Within revPBE+D3, rhombohedral Br3Cr in R-3, rhombohedral (remark: D3 may have made this false; the highest polar mode's) is found to have an ωTO(Γ) of 296 cm^-1.
Within r²SCAN+D3, tetragonal BaO3Ti is found to have a cell volume per atom of 13 Å³ per atom. Experimentally, it has a volume of 12.81 Å³/atom (298 K, diffraction).
Within DFT-PBE, rhombohedral Al2Li3 in R-3m, rhombohedral is found to have a unit-cell edge length a of 4.454 angstrom and a c-axis lattice parameter of 14.094 angstrom. When it is measured, a = 4.482, c = 14.18 Å (powder X-ray diffraction).
Within r²SCANh, fluorite-type Cl2Sr in Fm-3m, cubic is found to have a static k value of 7. Experimentally, it has a static permittivity of 9.19 (298 K).
Within DFT-HSE06, η′-Cu6Sn5 is found to have a cell volume per atom of 18 Å³ per atom. Measurements on Cu6Sn5 (C2/c) find a volume of 17.78 Å³/atom (diffraction).
tetragonal AgGaS2 was studied in DFT-r2SCAN (remark: the highest polar mode's), where its ωTO(Γ) equals 359 cm^-1.
TiBe12 in I4/mmm was studied in RPBE, where its magnetic moment equals 0.0 Bohr magnetons per atom.
Within revPBE+D3, NaClO3 in P213 is found to have a high-frequency dielectric constant of 2.35. As measured, it has an electronic permittivity of 2.26 (square of refractive index, labelled sodium D line).
Within RPBE, cubic As2Cd4I3 in Pa-3, cubic is found to have a cell volume per atom of 35 Å³ per atom. Experiment gives it a volume of 30.46 Å³/atom (diffraction).
Within BLYP, MnP-type NiSi is found to have a bulk modulus of 134 GPa. As measured, it has a bulk modulus of 165 GPa (powder, 300 K, synchrotron X-ray diffraction in a diamond anvil cell).
Within r²SCANh, BaCoF4 in Cmc21 is found to have a formation energy from the elements of -3.4 eV atom⁻¹.
ZrTe3O8 in Ia-3 was studied in r²SCAN+D4, where its calculated direct band gap equals 4.26 eV.
Within RPA, half-Heusler HfPtSn (r2SCAN-optimized structure) is found to have a cohesive energy of 6.13 eV atom⁻¹.
chalcopyrite GeP2Zn was studied in HSEsol, where its high-frequency dielectric constant equals 9.76. Experiment gives it an electronic permittivity of 10.07 (chalcopyrite).
orthorhombic CdCsGdSe3 in Cmcm, orthorhombic was studied in DFT-r2SCAN (remark: in its own antiferromagnetic order), where its magnetic moment equals 0.0 Bohr magnetons per atom.
rhombohedral CrO6Sc3 in R-3, rhombohedral was studied in MS2, where its site-resolved spin magnetic moment of Cr equals 2.40 μB.